DFT results

Compound  Space group  System  Functional  Remark  Result  measured
KSrCO3F  P-6m2  -3% biaxial strain parallel to (0001)  AM05  -  volume per atom 15.5 Å^3/atom  unstrained KSrCO3F (P-6m2): volume = 16.07 Å³/atom (293 K, diffraction)
FeSi-type MnSi  -  -  r²SCAN  -  net spin moment 1.01 Bohr magnetons per atom  saturation moment per atom = 0.2 μB (magnetization measurement)
Hf-Nb-Rh compound Hf3NbRh2  P4/mmm  -  GGA-PBEsol  without LO-TO splitting  maximum zone-center phonon frequency (no LO-TO splitting) 214 cm-1  -
Al-Y compound Al3Y  Pm-3m  using the Mg3Y cell parameters  TM  doubtful  Fermi velocity averaged over the Fermi surface 5.445 10⁵ m/s  -
Sc3As2S  P-3m1  ε_biax = +3.6% in the (0001) plane, all other strains zero  HSE  -  theoretical E_gap 0.00 eV  -
Ca4Pd4LiZn  C2/m  -  r²SCAN  without LO-TO splitting  maximum zone-center phonon frequency (no LO-TO splitting) 368 cm-1  -
ordered TiTa0.5Nb0.5Cu4  C2/m  ε_biax = +2% in the (010) plane, all other strains zero  LDA  -  theoretical E_gap 0.00 eV  -
ordered Cd0.25Zn0.75S0.5Te0.5  Pm  -  LDA  -  formation energy from the elements -0.53 eV atom⁻¹  -
ordered Cs1.5Rb0.5Te  P-4m2  +1.5% biaxial strain parallel to (001)  HSE  -  softest optical mode frequency at q = 0 (negative if unstable) 34.81 cm-1  -
CaMn2O8  P-3m1  -  rVV10  -  formation energy from the elements -1.78 eV atom⁻¹  -
scheelite-type CaWO4  -  -  r²SCAN+D3(BJ)  -  volume per atom 12.8 Å^3/atom  volume = 13.03 Å³/atom (diffraction)
Ca2Rh3Li  R-3m  -  PBEsol+SOC  -  DOS within ~0.2 eV of E_F 0.883 states/eV per atom; maximum atom-resolved spin moment 0.221 μB; maximum absolute m_orb over all atomic sites 0.011 μB  -